DFT results

InGd3P3 (Pnma) | PBE+U | magnetic moment per atom: 3.12 μB per atom
w-boron nitride (P6_3mc), -0.75% biaxial strain in the (0001) plane | GGA-PBE (remark: without LO-TO splitting) | highest optical phonon frequency at Γ: 1125 1/cm [measured: unstrained BN (hexagonal, AA' stacking, P63/mmc): highest zone-centre phonon 1367 cm⁻¹ (infrared spectroscopy)]
CoCr3S4Br4, two-dimensional crystal, +2.4% uniaxial strain along a shortest lattice vector | GGA-PBEsol | in-plane transverse strain: -0.258 %
IrPt3Si4 (Pm), +1.5% biaxial strain in the (001) plane | GGA-PBE | electronic DOS in a window of about ±0.2 eV centered on the Fermi energy: 0.248 states/eV per atom | strain energy: 6.124 meV atom⁻¹ | ⟨σ∥⟩ (tension positive): 4.307 GPa
cuprite red copper oxide | GGA-PBEsol | a-axis length: 4.232 Å | crystal density: 6.269 g/cm³ | nearest-neighbor distance averaged over all atoms: 1.833 Å [measured: a = 4.25 Å, density 6 g/cm³ (cubic)]
TlCoEu (Pnma) | PBE+U | magnetic moment per atom: 2.06 μB per atom
PtNa2 (P6_3/mmc), +1% biaxial strain in the (10-10) plane | DFT-LDA | volume: 19.4 Å³ per atom
cubic GeTe (Fm-3m) | r2SCAN meta-GGA | computed E_gap: 0.18 eV [measured: GeTe (R3m): optical gap 0.8 eV (crystalline, approximate absorption edge, probably Burstein-shifted above the true gap)]
CaSn2ZnS4 (P4mm), at 2 GPa | r²SCAN+rVV10 | computed E_gap: 0.00 eV
titanium (Ti) (Fm-3m) | GGA-PBE | electronic DOS in a window of about ±0.2 eV centered on the Fermi energy: 1.722 states/eV per atom | Fermi velocity averaged over the Fermi surface: 3.374 10⁵ m/s | modulus of rigidity (Hill average): 31.80 GPa | E_VRH: 86.88 GPa | C11: 125.4 GPa | C12: 99.65 GPa [measured: Ti (hcp, P63/mmc): Young's modulus 116 GPa; Ti (α (hcp), P63/mmc): shear modulus 45.6 GPa (293 K)]
CsAsF6 (R-3) | GGA-PBE | crystal density: 3.384 g/cm³ | nearest-neighbor distance averaged over all atoms: 1.981 Å | average distance from the Cs site to its 6 nearest neighbors: 3.333 Å
Sn4ZnMgO10 (Amm2), -1% biaxial strain in the (001) plane | rigid-ion Morse (force field) | volume: 12.8 Å³ per atom
Nb5CrRu10B4 (P4/m) | GGA-PBE | a-axis length: 9.403 Å | c lattice constant: 2.988 Å
Pb2GeSiO8 (Cmm2) | SevenNet-l3i5 (machine-learned potential) (remark: without LO-TO splitting) | highest optical phonon frequency at Γ: 710 1/cm
HgZnSSe (R3m), -1% uniaxial strain along [11-20] | GGA-PBEsol | strain energy: 0.463 meV atom⁻¹ | tension-positive uniaxial stress: -0.580 GPa
Hf2SiO (R-3m) | WC | computed E_gap: 0.00 eV
Al2Mg (Fd-3m) | PET-OMAD-S (machine-learned potential) | E_form: 0.01 eV per atom
L12-ordered Pd3Ni, on the lattice of Al3Ni | GGA-PBE | electronic DOS in a window of about ±0.2 eV centered on the Fermi energy: 1.798 states/eV per atom | spin polarisation in the vicinity of the Fermi level: -54.88 % | modulus of rigidity (Hill average): 58.74 GPa | E_VRH: 158.7 GPa | C11: 224.6 GPa | C12: 154.1 GPa
SnLa2N2S2 (P-6m2), at 3 GPa | GGA-PBE (remark: doubtful: the gap is so narrow that the bands may be crossed or inverted) | computed direct gap Eg,dir: 0.307 eV
alpha-quartz silicon(IV) oxide (P3_221) | RPBE+D3 | conduction-band effective mass: 0.51 m_0 [measured: SiO2 (amorphous): electron mass 0.5 m_e (film, tunnelling effective mass, thermally grown thin oxide, Fowler-Nordheim tunnelling)]
PtCo2Ni (P3m1) | GGA-PBEsol | Fermi velocity averaged over the Fermi surface: 3.603 10⁵ m/s | spin polarisation in the vicinity of the Fermi level: -60.84 % | maximum atom-resolved spin moment: 1.845 μB
wurtzite copper monochloride | SevenNet-0 (machine-learned potential) | volume: 19.8 Å³ per atom [measured: volume 21.25 Å³/atom (diffraction)]
Ga10Mn2HfSr (Pmmm), +2.4% biaxial strain in the (001) plane, other dimensions held | DFT-LDA | electronic DOS in a window of about ±0.4 eV centered on the Fermi energy: 0.632 states/eV per atom | strain energy: 13.62 meV atom⁻¹ | ⟨σ∥⟩ (tension positive): 5.184 GPa
Te2MoO9 (P4/mmm), on the lattice of W2MoO9 | GGA-PBEsol | nearest-neighbor distance averaged over all atoms: 1.896 Å | average distance from the Te site to its 6 nearest neighbors: 1.905 Å
PdTe2 (P-3m1), at 2 GPa | r2SCAN meta-GGA | a-axis length: 4.042 Å | c lattice constant: 5.130 Å | crystal density: 8.275 g/cm³ | nearest-neighbor distance averaged over all atoms: 2.708 Å | distance from palladium to the closest atom in its first coordination shell: 2.708 Å | longest Pd–neighbour distance in the first coordination sphere: 2.708 Å [measured: PdTe2 (CdI2 type, P-3m1) at ambient pressure: density 8.29 g/cm³ (polycrystal); PdTe2 (merenskyite, P-3m1) at ambient pressure: a = 4.037, c = 5.132 Å]
W2CrCN2 (Imm2), on the lattice of CrNb2CN2 | GGA-PBEsol | magnetic moment per atom: 0.40 μB per atom
Co7Ti4Ge3Si3 (R3m), at 2 GPa | MACE-MPA-0 (machine-learned potential) | volume: 12.6 Å³ per atom
Co2CuAl2 (R-3m), -3.6% biaxial strain in the (0001) plane | GGA-PBE (remark: doubtful) | distance from cobalt to the closest atom in its first coordination shell: 2.467 Å | out-of-plane strain ε⊥ for the (0001) orientation: 2.464 %
Pt4SiGe3 (Pm) | MS2 | electronic DOS in a window of about ±0.2 eV centered on the Fermi energy: 0.236 states/eV per atom
calcite-type nitrate of soda, at 3 GPa | GGA-PBE (remark: without LO-TO splitting) | highest optical phonon frequency at Γ: 1394 1/cm [measured: NaNO3 (R-3c): highest zone-centre phonon 1384 cm⁻¹ (powder, film, micro-Raman)]
Co2Ag3Cu11 (P3m1) | PW91 | electronic DOS in a window of about ±0.4 eV centered on the Fermi energy: 0.471 states/eV per atom | spin polarisation in the vicinity of the Fermi level: -34.79 % | maximum atom-resolved spin moment: 1.671 μB
silver chromium disulfide (AgCrS2) (R3m) | r2SCAN meta-GGA | a-axis length: 3.528 Å | c lattice constant: 20.36 Å | crystal density: 5.085 g/cm³ | nearest-neighbor distance averaged over all atoms: 2.408 Å | distance from chromium to the closest atom in its first coordination shell: 2.389 Å | longest Cr–neighbour distance in the first coordination sphere: 2.445 Å [measured: a = 3.488, c = 20.414 Å (4 K, diffraction)]